| formula | space group | case | method | remark | mean atomic volume [Å^3/atom] | experiment |
|---|---|---|---|---|---|---|
| Ti₆Rh₂MnCo₃ | I4mm, #107 | - | DFT (PBEsol) | - | 13 | - |
| Co₆ZnGaGe₄ | P6/mmm, #191 | - | HSE12s | doubtful: the cell isn't fully relaxed | 16 | - |
| In2Si2O7 | C2/m | - | DFT (LDA) | - | 12 | volume 11.89 Å³/atom (300 K, diffraction) |
| ordered Mg₀.₂₅Cd₀.₅Zn₀.₂₅S | Pm, #6 | - | hybrid DFT (HSE06) | - | 23 | - |
| MgLiCuSnS₄ | I-4, #82 | +3% isotropic strain within the (001) plane | SevenNet-l3i5 (machine-learned potential) | - | 22 | - |
| CsGaH₄ | F-43m, #216 | - | SCAN+rVV10 | - | 19 | - |
| Lu₃ScB₈ | P6/mmm, #191 | - | rev-vdW-DF2 | - | 11 | - |
| Ba₂LaNbO₆ | I4/m, #87 | -0.8% uniaxial strain parallel to [100] | PET-OMAD-S (machine-learned potential) | - | 16 | unstrained Ba2LaNbO6 (C2/m): volume 15.61 Å³/atom (300 K, diffraction) |
| Li4SrAs2 | R-3m | - | DFT (LDA) | - | 18 | - |
| CsKS | P42/mmc | - | DFT (PBEsol) | - | 39 | - |
| Mg₂YAu₂ | I4/mmm, #139 | - | hybrid DFT (HSE06) | - | 21 | - |
| A15 Nb3Ge | Pm-3n | +1.5% uniaxial strain along [001] | PET-OMat-S (machine-learned potential) | - | 17 | unstrained Nb3Ge (Pm-3n): volume 17.25 Å³/atom (diffraction) |